HISS gives CuN2Ti3 [P6_3/mmc] a cell volume per atom of 11.3 Å^3/atom.

TPSS predicts that CoRuScZr [P4mm] ((100) biaxial strain, ε∥ = +2.4%, ε⊥ = 0) has a near-Fermi-level density of states (DOS, window half-width ≈ 0.2 eV) of 0.440 states/eV per atom and an average Fermi velocity of 3.274 10⁵ m/s.

WC predicts that Cr4N [Cmmm] has a cell volume per atom of 10.3 Å^3/atom.

DFT-LDA gives Bi2S3Sb2Se3 [R3m] a cell volume per atom of 24.9 Å^3/atom.

In the lab, unstrained Sn (Fd-3m) shows a volume of 34.19 Å³/atom (diffraction). GGA-PBEsol gives gray tin (Sn) ((001)-plane biaxial strain: -2.4%) a cell volume per atom of 34.0 Å^3/atom.

SCAN gives Cl3NaNi [R-3] a magnetic moment of 0.40 μB/atom.

MACE-MPA-0 (machine-learned potential) predicts that C4NbZr3 [Pmmm] has a polycrystalline shear modulus in the Voigt-Reuss-Hill approximation of 187.7 GPa, a VRH-averaged elastic modulus E of 463.2 GPa, a νH of 0.234, a polycrystalline longitudinal sound velocity of 8.937 km/s, a transverse elastic wave velocity in the polycrystal of 5.265 km/s and a ΘD (elastic) of 744.3 K.

In the lab, unstrained CSi (3C, F-43m) shows a band gap of 2.23 eV (298 K, indirect). DD-PBE0 predicts that beta-CSi (shear strain of +1.5% between the [110] and [001] directions) has a computed band-gap energy of 2.25 eV.

HSE12s gives Ca3MoO6 [R-3] a minimum optical phonon frequency ω_min at the Γ point (imaginary modes negative) of 115.1 1/cm.

LAK predicts that AlHfIn3V2 [Fmm2] (remark: doubtful: it includes the strain energy of another functional's geometry) has a ΔH_mix relative to HfV2In4 (I4/mmm) and HfV2Al4 (I4/mmm) of 29.76 meV atom⁻¹.

r²SCAN predicts that MoNbV2 [P4/mmm] (in the V2NbFe lattice) has a minimum optical phonon frequency ω_min at the Γ point (imaginary modes negative) of 122.6 1/cm.

DFT-LDA gives Au3Rh [Pm-3m] a bulk elastic modulus of 209 GPa.

PET-OMAD-S (machine-learned potential) gives ScZrRu2 [Fm-3m] a polycrystalline longitudinal sound velocity of 5.434 km/s, a transverse elastic wave velocity in the polycrystal of 2.834 km/s and a ΘD (elastic) of 372.5 K.

r²SCAN gives GeSSnTe [Cm] a formation enthalpy of -0.20 eV per atom.

MACE-MPA-0 (machine-learned potential) gives Te3Y2 [Fddd] (remark: without LO-TO splitting) a highest optical phonon frequency at Γ of 174 1/cm.

HSE predicts that CuGaSTe [I212121] has a computed Eg^dir of 1.322 eV.

GGA-PBEsol predicts that AlC2Nb3 [P6_3/mmc] has a cell volume per atom of 13.2 Å^3/atom.

GGA-PBEsol predicts that KScTe2 [P6_3/mmc] has a me* of 0.59 m_0.

GGA-PBEsol gives SSe2Sn6Te3 [C2] a cell volume per atom of 28.2 Å^3/atom.

PET-OMat-S (machine-learned potential) predicts that LaTiC [Pmmn] has a polycrystalline shear modulus in the Voigt-Reuss-Hill approximation of 38.33 GPa, a VRH-averaged elastic modulus E of 91.93 GPa, a νH of 0.199, a polycrystalline longitudinal sound velocity of 4.424 km/s, a transverse elastic wave velocity in the polycrystal of 2.712 km/s and a ΘD (elastic) of 322.5 K.

HSE gives O4Sc2Zn [R3m] (pressurized to 8 GPa) a computed band-gap energy of 4.50 eV.

HSE predicts that Au3InSb2 [I4/mmm] (remark: doubtful: it includes the strain energy of another functional's geometry) has a formation enthalpy of -0.06 eV per atom.

DFT-LDA predicts that AsCaClMg [R-3m] (pressurized to 6 GPa) (remark: without LO-TO splitting) has a highest optical phonon frequency at Γ of 324 1/cm.

GGA-PBEsol gives GaPZr2 [R-3m] a ΘD (elastic) of 323.9 K.